Computed values

compound	symmetry	system	method	volume [Å3/atom]	expt.
BaAs2	P6/mmm	-	PW91	29.0	BaAs2 (Pc): volume = 28.99 Å³/atom (diffraction)
Gd1 P2 Pd2	I4/mmm	-	PET-OMat-S (machine-learned potential)	16.8	-
C6 Si5 Ta1	P3m1	(0001)-plane biaxial strain: +2%	GFN1-xTB (tight binding)	12.1	-
Ba1 Hf2 O5	C2/m	under uniaxial strain of +2.25% in the [010] direction	MACE-MPA-0 (machine-learned potential)	15.4	-
N3 Sc2 Y1	P-3m1	under uniaxial strain of -1% in the [0001] direction	DFT-PBEsol	12.1	-
La2TiMnO6	Fm-3m	-	PET-OMat-S (machine-learned potential)	12.6	-
4H-silicon carbide	-	(10-10)-plane biaxial strain: -0.5%	PBE+D3(BJ)	10.4	unstrained SiC (R3m): volume = 10.33 Å³/atom (diffraction)
O9 Pb3 Ti2 Zr1	Pmm2	-	DFT-PBEsol	13.3	-
Bi3Sb	Cm	-	PET-OMat-S (machine-learned potential)	35.6	-
gallium phosphide	R-3m	external pressure of 12 GPa	MACE-MPA-0 (machine-learned potential)	18.3	GaP (F-43m) at ambient pressure: volume = 20.24 Å³/atom (diffraction)
Ca1 O6 Sr1 Ta2	I-42m	(110)-plane biaxial strain: +1.5%	MACE-MPA-0 (machine-learned potential)	13.3	-
Li1 Pd2 Zn1	Fm-3m	-	PW91	13.8	-
Ni3 Sb2 Sn2	C2/m	under uniaxial strain of -3% in the [001] direction	DFT (LDA)	17.1	-
Zr	Fm-3m	-	DFT-PBE	23.2	Zr (Im-3m): volume = 23.72 Å³/atom (diffraction)
lithium iron arsenide	P4/nmm	-	DFT-PBEsol	14.2	volume = 14.94 Å³/atom (100 K, diffraction)
ZrTiO4	I-4m2	+0.8% biaxial strain in the (001) plane	DFT-PBEsol	12.8	-
MnRuCo2Pt2Ni2	P4/mmm	-3.6% biaxial strain in the (001) plane	DFT-r2SCAN	12.4	-
AuCu3-type ScPd3	-	-	DFT (LDA)	14.9	volume = 15.79 Å³/atom (diffraction)
MnBO3	C2/c	-	PBE+U	9.5	-
Ge1 Ir1 Mo1 Si1	Pmm2	external pressure of 3 GPa	DFT-r2SCAN	13.8	-
NaCl-type tin selenide	-	-	rev-vdW-DF2	28.4	volume = 27.27 Å³/atom (diffraction)
TaCu	Pm-3m	-	DFT-PBEsol	14.6	-
Pb1 Se1 Sn1 Te1	P4/mmm	-	PET-MAD-S 1.6 (machine-learned potential)	31.4	-
layered lithium cobalt oxide	-	under uniaxial strain of +4.5% in the [0001] direction	DFT (LDA)	7.8	unstrained LiCoO2 (R-3m): volume = 8.04 Å³/atom (298 K, diffraction)
Al1 Ga2 In1 O8 Zn2	Pm	under uniaxial strain of -1% in the [100] direction	DFT-PBEsol	10.9	-
Hf1 O8 Ti1 Zr2	P-42m	under uniaxial strain of +1.5% in the [001] direction	DFT-PBEsol	10.8	-
Ag1 As2 Cu1 S2	Pmn2_1	-	MACE-MPA-0 (machine-learned potential)	22.1	-
CaF2-type cobalt disilicide	-	-	DFT-r2SCAN	12.5	volume = 12.87 Å³/atom (diffraction)
C3 Ge1 Pb4	P-4m2	(001)-plane biaxial strain: +1.5%	PET-OMAD-S (machine-learned potential)	21.5	-
Cd1 Se2 Zn1	P-4m2	-	DFT-PBE	26.5	-
Cu1 Nb1	P-6m2	-	BLYP	16.1	-
Al1 As1 B2 P2	Imm2	under uniaxial strain of -2% in the [010] direction	PET-OMAD-S (machine-learned potential)	14.6	-